Formula	Space group	System	experiment	Functional	Remark	Result
ε-InSe	-	+1.5% [11-20] uniaxial strain, lateral dimensions fixed	unstrained InSe (P-6m2): highest zone-centre phonon = 226 cm⁻¹ (Raman scattering)	LDA	without LO-TO splitting	maximum zone-center phonon frequency (no LO-TO splitting) 228 1/cm
BaMgZnAl	F-43m	1.5 GPa	-	HISS+SOC	-	volume 25 Å^3/atom
ScCuO2	P-421m	-	-	GGA-PBEsol	doubtful	one-third of the trace of the high-frequency dielectric tensor 7.332; directionally averaged long-wavelength refractive index 2.708
ScAg	Cmcm	-	-	GGA-PBEsol	-	computed VBM–CBM gap 0.0 eV
Sr2Sc2O5	C2/m	-	-	GGA-PBEsol	-	bulk modulus B 86 GPa
B2AsN	P-4m2	-	-	HSE	-	computed VBM–CBM gap 0.7 eV
ordered PbSe1.5S0.5	Pm	-	-	HSE	-	mean nearest-neighbour distance of Se 2.308 Å; mean nearest-neighbour distance of S 2.227 Å
In3GaSe3S	Cm	2 GPa	-	PBEsol+D3(BJ)	-	volume 25 Å^3/atom
In3SeS	P2/m	-	-	GGA-PBEsol	-	formation energy per atom -0.4 eV per atom
Sc2AlN3	I4/mmm	(001) in-plane biaxial strain of -1%	-	MACE-MPA-0 (machine-learned potential)	-	energy relative to the unstrained structure 2.383 meV/atom; average in-plane stress (tensile positive) -3.664 GPa
CsBeSb	P-6m2	-	-	GGA-PBEsol	doubtful	effective mass of electrons 0.37 m_0
Ti3WPd2	Cmmm	at 3 GPa	-	HSE12s+SOC	-	computed VBM–CBM gap 0.0 eV